Computed values

NiCuH3 (space group Pm-3m, #221) was studied in HSE06 hybrid DFT, where its average volume per atom equals 6.6 Å³ per atom. Within HSE06 hybrid DFT, SnCu2S2Te (space group Imm2, #44) (under 12 GPa) is found to have an average volume per atom of 19.9 Å³ per atom. Within HSE06 hybrid DFT, rutile GeO2 (space group P42/mnm) (+1% biaxial strain in the (110) plane) is found to have a calculated energy band gap of 3.42 eV. In the lab, unstrained GeO2 (rutile, P42/mnm) shows a band gap of 4.68 eV. In6NP2As3 (space group P3m1, #156) (+1% (0001) biaxial strain) was studied in PET-OMAD-S (machine-learned potential), where its average volume per atom equals 25.4 Å³ per atom. SnPbTi2Zr2 (space group I4mm, #107) was studied in r2SCAN meta-GGA, where its calculated energy band gap equals 0.00 eV. Within r²SCAN+rVV10, Ba5Sb3P (space group Cmc21, #36) (remark: doubtful) is found to have an electron effective mass m* of 1.02 mₑ. Y2La2O4TeSe (space group Amm2, #38) (+2% (001) biaxial strain) was studied in r2SCAN meta-GGA (remark: without LO-TO splitting), where its maximum zone-center phonon frequency (no LO-TO splitting) equals 555 cm-1. Within PET-OMat-S (machine-learned potential), CaZn2P2 (space group P-3m1) (+3% biaxial strain in the (0001) plane) is found to have a mean κ_lat (T = 300 K) of 3.784 W m⁻¹ K⁻¹, a phonon thermal conductivity perpendicular to the c-axis at 300 K of 4.057 W m⁻¹ K⁻¹, a c-axis lattice thermal conductivity at 300 K of 3.238 W m⁻¹ K⁻¹ and an isotropic average of the lattice thermal conductivity tensor at 300 K in the absence of isotopic disorder of 3.866 W m⁻¹ K⁻¹. In the lab, unstrained CaZn2P2 (P-3m1) shows a thermal conductivity of 3.3 W/(m K) (295 K, experimental lattice thermal conductivity). Ti5ZrO6 (space group P-62m, #189) was studied in MACE-MPA-0 (machine-learned potential), where its ΘD (elastic) equals 508.6 K. Within r2SCAN meta-GGA, CoInSi (space group P21/m) (+3% biaxial strain in the (010) plane) (remark: without LO-TO splitting) is found to have a maximum zone-center phonon frequency (no LO-TO splitting) of 402 cm-1. AgSi (space group P21/m) was studied in r2SCAN meta-GGA, where its crystallographic density Dx equals 6.418 g/cc, its average distance from each atom to its closest neighbor equals 2.446 Å, its lattice constant a equals 4.336 Å, its b-axis length equals 3.759 Å, its c lattice constant equals 4.585 Å and its β (conventional cell) equals 109.7 deg. Zn4CdTe5 (space group R3m, #160) was studied in GGA-PBEsol, where its electron effective mass m* equals 0.08 mₑ. Within PBEsol0, CdSc2O4 (space group R3m, #160) is found to have a calculated energy band gap of 4.37 eV. Within PET-MAD-S 1.6 (machine-learned potential), TaRb2FrO4 (space group I-42m, #121) is found to have an average volume per atom of 24.0 Å³ per atom. Bi4Ga4CdTe (space group R3m, #160) was studied in r2SCAN meta-GGA, where its lattice constant a equals 4.516 Å, its c lattice constant equals 55.53 Å, its crystallographic density Dx equals 6.881 g/cc, its average distance from each atom to its closest neighbor equals 2.747 Å, its minimum distance from Cd to its nearest neighbors equals 2.844 Å and its distance from cadmium to the furthest atom in its first coordination sphere equals 2.868 Å. Within GGA-PBEsol, Ni2ZrSi2 (space group I4/mmm, #139) (+1.2% (001) biaxial strain) is found to have a minimum optical phonon frequency ω_min at the Γ point (imaginary modes negative) of 163.8 cm-1. Within SevenNet-0 (machine-learned potential), TiPbSc2O6 (space group R3, #146) is found to have a formation energy from the elements of -2.90 eV/atom. Within PET-OMAD-S (machine-learned potential), Sr6N2BiSb (space group Fm-3m, #225) is found to have a formation energy from the elements of -0.98 eV/atom. BiNi6V (space group P4/mmm, #123) (-3% (001) biaxial strain) was studied in r2SCAN meta-GGA, where its minimum optical phonon frequency ω_min at the Γ point (imaginary modes negative) equals -58.61 cm-1. Y2MgGeO6 (space group R-3, #148) was studied in HSE06 hybrid DFT, where its calculated energy band gap equals 6.75 eV. In2RbKAs2O (space group Cm, #8) was studied in WC, where its average volume per atom equals 26.7 Å³ per atom. 211 MAX phase AlHf2C was studied in WC, where its DOS within ~0.2 eV of EF equals 0.290 states/eV per atom. Within r²SCAN+rVV10, In3GaTe2Se2 (space group R3m) (remark: doubtful: the gap is so narrow that the bands may be inverted) is found to have an electron effective mass m* of 0.12 mₑ. MgSrOTe (space group P63mc, #186) was studied in r²SCAN+D3(BJ)-ATM, where its minimum optical phonon frequency ω_min at the Γ point (imaginary modes negative) equals 55.57 cm-1, its average ε∞ equals 4.444, its polarization-averaged long-wavelength refractive index equals 2.108 and its birefringence (ne − no) equals -0.135. Al2Au2S2TeSe (space group P1, #1) was studied in PET-OMAD-S (machine-learned potential) (remark: without LO-TO splitting), where its maximum zone-center phonon frequency (no LO-TO splitting) equals 414 cm-1. Within GGA-PBEsol, PtPd3Fe4 (space group C222, #21) is found to have a net magnetization of 1.63 Bohr magnetons per atom. Al3InAs4 (space group R3m, #160) was studied in HSE06 hybrid DFT, where its calculated direct band gap equals 1.801 eV. Sc2GaAlN4 (space group P2/m) (+2% uniaxial strain along [100]) was studied in GGA-PBEsol, where its average volume per atom equals 10.1 Å³ per atom. ZnBa2O2Br2 (space group C2/m, #12) was studied in MACE-MPA-0 (machine-learned potential), where its polycrystalline shear modulus in the Voigt-Reuss-Hill approximation equals 11.54 GPa, its Hill Young's modulus EH equals 30.82 GPa, its highest zone-center phonon frequency of the computed cell equals 669.6 cm-1, its VRH Poisson's ratio equals 0.335, its polycrystalline longitudinal sound velocity equals 3.100 km/s and its polycrystalline transverse sound velocity equals 1.545 km/s. Y2CBr2 (space group R-3m, #166) was studied in r²SCAN+D3(BJ), where its lattice constant a equals 3.749 Å, its c lattice constant equals 29.14 Å, its crystallographic density Dx equals 4.910 g/cc and its average distance from each atom to its closest neighbor equals 2.681 Å. Experimentally, Y2CBr2 (R-3m) has a = 3.755, c = 29.125 Å (3-layer polytype). Within SCAN, AlTi2O (space group P63/mmc, #194) (remark: doubtful: it includes the strain energy of another functional's geometry) is found to have a formation energy from the elements of -1.64 eV/atom. Within LDA+U, cubic cerium(IV) oxide (-4.5% (110) biaxial strain) is found to have a total (electronic + ionic) dielectric constant of 19.3. Experiment gives unstrained CeO2 (cubic, Fm-3m) a static permittivity of 26.